Calculated properties

Within SOGGA11, Cu2CdSiS4 (Pmn21) is found to have an E_form of -0.38 eV/atom.
HgMoO4 (mercury(II) molybdate) (C2/c) was studied in DFT (r2SCAN), where its density ρ equals 7.241 g/cm³, its average nearest-neighbor distance equals 1.845 Å, its cell length b equals 6.136 Å, its c equals 5.139 Å, its angle β between the conventional lattice vectors a and c equals 111.6 ° and its average distance between Mo and its 4 nearest neighbours equals 1.828 Å. In the lab, it shows a = 11.282, b = 6.055, c = 5.154 Å (structure determination, on the paper's own axes).
CdGaBiTe (R3m) was studied in DFT (LDA), where its volume equals 32.0 Å^3/atom.
Within PET-OMAD-S (machine-learned potential), BeMgSi2As4 (I-42m) is found to have a volume of 20.9 Å^3/atom.
Within r2SCAN+SOC, IrCuAl2 (Cmme) is found to have a density of states within about 0.4 eV of the Fermi energy of 0.082 states/eV per atom.
Within DFT (PBEsol), CuCdScS3 (Cm) (on the lattice of CuCdGaS3) is found to have a wavenumber of the lowest-lying optical phonon at the Brillouin zone centre (negative if imaginary) of 10.35 cm-1.
Ga4Te3Se3 (P1) (at 4 GPa) was studied in DFT (r2SCAN), where its longest Ga–neighbour distance in the first coordination sphere equals 2.630 Å and its ΔV/V_0 equals -10.00 %.
SrSiAsP (I212121) was studied in DFT (LDA) (remark: doubtful: it includes the strain energy of another functional's geometry), where its E_form equals -0.67 eV/atom.
Sn13C (I-4m2) was studied in PET-OMat-S (machine-learned potential), where its E_form equals 0.25 eV/atom.
Within MACE-MPA-0 (machine-learned potential), CaAuZn2Ge (I4mm) is found to have an E_form of -0.46 eV/atom.
Within DFT (PBEsol), CoNiAgCu (Pmm2) is found to have a wavenumber of the lowest-lying optical phonon at the Brillouin zone centre (negative if imaginary) of 98.91 cm-1.
Within MACE-MPA-0 (machine-learned potential), Zr4RhIn (P4/mmm) (remark: without LO-TO splitting) is found to have a highest-frequency Γ mode without LO–TO splitting of 204 cm-1.